clinopyroxene ZnCaGe$_{2}$O$_{6}$ (C2/c) was studied in r2SCAN with independent particles and HSE06's gap, at 589 nm, where its optical birefringence at λ = 589 nm (provided ħω is below the direct bandgap) equals 0.050 and its index of refraction at λ = 589 nm (if hν is below the direct bandgap) equals 1.83.
NbIrB3 (Cmcm) was studied in r2SCAN meta-GGA, where its formation energy per atom equals -0.5 eV atom⁻¹.
Au$_{2}$Li$_{3}$I$_{5}$ (C222) was studied in r2SCAN+rVV10, where its density ρ equals 5.20 g/cc, its energy relative to competing phases equals 57 meV/atom and its atomization energy per atom equals 2.76 eV atom⁻¹.
TlGeI$_{2}$Cl (Cm) was studied in r2SCAN+rVV10, where its average volume per atom equals 37 Å^3/atom.
Within r2SCAN meta-GGA, CaAg (Cmcm) is found to have a formation energy per atom of -0.3 eV atom⁻¹. In the lab, it shows a formation enthalpy of -56 kJ/mol (by solution calorimetry).
Within HSE06 hybrid DFT, MgWN2 (P63/mmc) is found to have a calculated smallest valence-to-conduction band separation at the same k-point of 2.42 eV.
Within DFT (PBEsol), LiNiAl5 (P4/mmm) is found to have a formation energy per atom of -0.3 eV atom⁻¹.
Ru$_{2}$CaP$_{2}$ (I4/mmm) was studied in r2SCAN meta-GGA, where its frequency of the highest optical mode at q = 0 neglecting LO–TO splitting equals 381 cm-1, its wavenumber of the softest optical phonon equals 158 cm-1 and its root-mean-square vibrational frequency equals 255 cm-1.
Within r2SCAN meta-GGA, IrLi$_{3}$ (Fm-3m) is found to have a formation energy per atom of 0.1 eV atom⁻¹.
Within HSE06 hybrid DFT, Mg$_{6}$SiN$_{2}$Se (P4/mmm) is found to have a calculated band gap of 0.7 eV.
Within r2SCAN+rVV10, SiCl$_{2}$ (Cmcm) is found to have an average volume per atom of 29 Å^3/atom. When SiCl2 (C2/c) is measured, the volume is 30.35 Å³/atom (293 K, diffraction).
Within PBEsol, for the best-conducting or the mean polarisation, In$_{2}$CdPd$_{2}$ (P-3m1) (wavelength: 633, thickness: 10) is found to have an E$_{pl}$ of the lowest plasmon mode (best-conducting or average polarization) of 11.27 eV.
Within r2SCAN meta-GGA, Cu$_{3}$K$_{3}$Sb$_{2}$ (R-3m) is found to have a density ρ of 4.07 g/cc, an energy relative to competing phases of 66 meV/atom and an atomization energy per atom of 2.71 eV atom⁻¹.
CuMnO2 (C2/m) was studied in r2SCAN+U, where its formation energy per atom equals -1.5 eV atom⁻¹.
Within DFT (PBEsol), Hg$_{6}$Er$_{2}$Ca (P6/mmm) is found to have an average volume per atom of 23 Å^3/atom.
HfNaSe$_{2}$ (P-3m1) was studied in DFT-LDA, where its average volume per atom equals 21 Å^3/atom.
SnRb$_{2}$F$_{6}$ (P-3m1) was studied in r2SCAN meta-GGA, where its formation energy per atom equals -3.0 eV atom⁻¹.
Within r2SCAN meta-GGA, Cd$_{2}$SrSb$_{2}$ (P-3m1) is found to have a magnetic moment of 0.0 μ_B/atom.
PdSO3 (P21/m) was studied in optB86b-vdW, where its calculated smallest valence-to-conduction band separation at the same k-point equals 1.15 eV.
CdICl (Pna2$_{1}$) was studied in r2SCAN meta-GGA, where its formation energy per atom equals -1.0 eV atom⁻¹.
Within r2SCAN meta-GGA, Be$_{2}$NiTi (P4/mmm) is found to have a density ρ of 4.83 g/cc, an atomization energy per atom of 4.50 eV atom⁻¹ and a density of states at the Fermi level of 0.564 per eV per atom.
PoO$_{2}$ (P-3m1) was studied in HSE06 hybrid DFT, where its calculated smallest valence-to-conduction band separation at the same k-point equals 2.70 eV.
Within r2SCAN meta-GGA, ThGeO$_{4}$ (I4$_{1}$/amd) is found to have a magnetic moment of 0.0 μ_B/atom.
VTlOF$_{4}$ (C2) was studied in r2SCAN+rVV10, where its average volume per atom equals 15 Å^3/atom.